First-principles data

compound, space group, case, functional, remark, result, experiment
WMoS3Se, Pm, -, PBE+D3(BJ), -, E_f -0.89 eV atom⁻¹, -
Ni₂CuAl₃, P4mm, "neutral antisite nickel on the copper sublattice, supercell of 24 atoms", GGA-PBEsol, -, average outward breathing displacement of the defect's nearest neighbours -0.010 Å; displacement d_max of the most displaced host atom 0.089 Å, -
Cd₂HgSeTe₂, P3m1, -, Stillinger-Weber (force field), without LO-TO splitting, maximum zone-center phonon frequency (no LO-TO splitting) 221 cm^-1, -
AgCuAl2O4, P-6m2, "N substituting for O (next to 3 Al and 1 Cu), 1 in 16", GGA-PBE, -, substitution energy 4.61 eV, -
rocksalt KH (001), -, 5.6 Å thick layer, GGA-PBEsol, "doubtful: the cell, or its vacuum, may be too small for this result", electron affinity χ 0.69 eV, -
rutile ZnF2, P42/mnm, -, WC, -, calculated band gap 3.87 eV, band gap = 7.0 eV
NbMoN₂, P3m1, -, GGA-PBE, -, unit-cell edge length a 2.901 Å; c-axis lattice parameter 11.53 Å, -
rutile RuO₂, -, -, DFT-LDA, -, density of electronic states g(E) within roughly 0.2 eV on either side of the Fermi level 0.609 states/eV per atom, -
WSeTe, R3m, "freestanding sheet, 3L", PBE+D3(BJ), -, average distance from each atom to its closest neighbor 2.604 Å; out-of-plane distance between the outermost atoms 16.76 Å; avg. interlayer spacing 6.624 Å, -
PdRu3, Imm2, -, GGA-PBEsol, -, ρ 12.51 g/cm3; average distance from each atom to its closest neighbor 2.623 Å; unit-cell edge length a 2.709 Å; cell length b 8.597 Å; c-axis lattice parameter 4.671 Å; average distance between Ru and its 12 nearest neighbours 2.678 Å, -
fcc Cu (110), -, 8.7 Å thick layer, DFT-LDA, -, average distance from each atom to its closest neighbor 2.432 Å; film thickness (nucleus to nucleus) 7.307 Å; separation of the closest pair of atoms 2.417 Å, -
Nb₃CN₂ (010), Amm2, 4.6 Å thick layer, PET-MAD-S 1.6 (machine-learned potential), -, surface energy σ 3.01 J/m², -
Bi₂OS₂, -, "phosphorus-for-sulfur substitution (1-fold site) in a sheet, 12.5% P-doped", GGA-PBEsol, doubtful, WF 5.11 eV, -
Al, Fm-3m, -, r²SCAN+rVV10, -, cell volume per atom 15.8 Å³ per atom, volume = 16.60 Å³/atom (diffraction)
HfTaCN (112̄0), R3m, 6.3 Å thick layer, rev-vdW-DF2, -, density of electronic states g(E) within roughly 0.2 eV on either side of the Fermi level 0.407 states/eV per atom, -
MgCdZn₂O₄, Amm2, "silver-for-cadmium substitution, 1 out of 4", DFT-LDA, doubtful: it includes the strain energy of another functional's geometry, substitution energy 2.72 eV, -